Simulation summary

HSE gives PbCl2 (P21/m) (under biaxial strain of +1% in the (100) plane) (remark: without LO-TO splitting) a highest zone-center phonon of 187 cm⁻¹.
GGA-PBEsol predicts that chalcopyrite AgAlS2 (I-42d) (-1% [001] uniaxial strain) (remark: without LO-TO splitting) has a highest zone-center phonon of 435 cm⁻¹.
SevenNet-0 (machine-learned potential) gives LaNiCuGa (R3m) (remark: without LO-TO splitting) a highest zone-center phonon of 219 cm⁻¹.
PET-OMat-S (machine-learned potential) predicts that CdHg2Se2Te (Imm2) (keeping the MgHg2Se2Te lattice) (remark: without LO-TO splitting) has a highest zone-center phonon of 174 cm⁻¹.
MACE-MPA-0 (machine-learned potential) predicts that Cu3N (P6322) (remark: without LO-TO splitting) has a highest zone-center phonon of 485 cm⁻¹. In experiments on Cu3N (cubic anti-ReO3, Pm-3m), the highest zone-centre phonon is 629.1 cm⁻¹ (film, FTIR reflectivity and transmissivity).
r²SCAN predicts that SnO2 (Ama2) (remark: without LO-TO splitting) has a highest zone-center phonon of 852 cm⁻¹. In experiments on SnO2 (rutile, P42/mnm), the highest zone-centre phonon is 779.5 cm⁻¹ (powder, 80 K, Raman spectroscopy).
GGA-PBEsol gives SrO2 (C2/c) (remark: without LO-TO splitting) a highest zone-center phonon of 889 cm⁻¹. Experimentally, SrO2 (I4/mmm) has a highest zone-centre phonon of 865 cm⁻¹ (powder, Raman).
SevenNet-l3i5 (machine-learned potential) gives YTaSbO (P4/nmm) (remark: without LO-TO splitting) a highest zone-center phonon of 416 cm⁻¹.
HSE06+D3 predicts that BaSeSO6 (R3) (+1.6% biaxial strain in the (0001) plane) (remark: without LO-TO splitting) has a highest zone-center phonon of 1262 cm⁻¹.
HSE predicts that Rb4ClBr3 (Pm-3m) (+2.4% axial strain along [110] at fixed cross-section) (remark: without LO-TO splitting) has a highest zone-center phonon of 91 cm⁻¹.
AM05 gives Cs2MgH4 (I4/mmm) (remark: without LO-TO splitting) a highest zone-center phonon of 989 cm⁻¹.
EAM (force field) gives Ti2PdAl3 (R-3m) (remark: doubtful: it relaxed to a cell whose proportions differ from the given one's by over 8%; without LO-TO splitting) a highest zone-center phonon of 425 cm⁻¹.
MACE-MPA-0 (machine-learned potential) gives Ca3Nb2O8 (C2/m) (remark: without LO-TO splitting) a highest zone-center phonon of 778 cm⁻¹.
BLYP gives K2CrO2 (P-3m1) (remark: without LO-TO splitting) a highest zone-center phonon of 482 cm⁻¹.
EAM (force field) predicts that Ti2AgAl3 (Cmmm) (remark: doubtful: it relaxed to a cell whose proportions differ from the given one's by over 8%; without LO-TO splitting) has a highest zone-center phonon of 272 cm⁻¹.
HSE gives SnSi3 (Imm2) (-0.8% [001] uniaxial strain) (remark: without LO-TO splitting) a highest zone-center phonon of 480 cm⁻¹.
GGA-PBEsol gives SrO3 (Aea2) (+1.5% shear strain between [100] and [010]) (remark: without LO-TO splitting) a highest zone-center phonon of 916 cm⁻¹.
GGA-PBEsol gives Ti4PtLi (P4/mmm) (under biaxial strain of -2.4% in the (110) plane) (remark: without LO-TO splitting) a highest zone-center phonon of 417 cm⁻¹.
GGA-PBEsol predicts that GaAlB2N4 (Amm2) (under biaxial strain of -0.8% in the (001) plane) (remark: without LO-TO splitting) has a highest zone-center phonon of 951 cm⁻¹.
N12 gives Sb3GaN4 (P3m1) (remark: without LO-TO splitting) a highest zone-center phonon of 711 cm⁻¹.
GGA-PBEsol predicts that GaAl2N3 (I-4m2) (under 6 GPa) (remark: without LO-TO splitting) has a highest zone-center phonon of 790 cm⁻¹.
r²SCAN gives SiC (I212121) (under biaxial strain of +0.5% in the (001) plane) (remark: without LO-TO splitting) a highest zone-center phonon of 833 cm⁻¹. Measurements on unstrained SiC (3-layer polytype, F-43m) find a highest zone-centre phonon of 795 cm⁻¹ (Raman).
r2SCAN+D3(BJ) gives CsRb2LiF4 (Imm2) (remark: without LO-TO splitting) a highest zone-center phonon of 394 cm⁻¹.
DFT-LDA gives NiSn2 (R-3m) (keeping the AuSn2 lattice) (remark: without LO-TO splitting) a highest zone-center phonon of 93 cm⁻¹.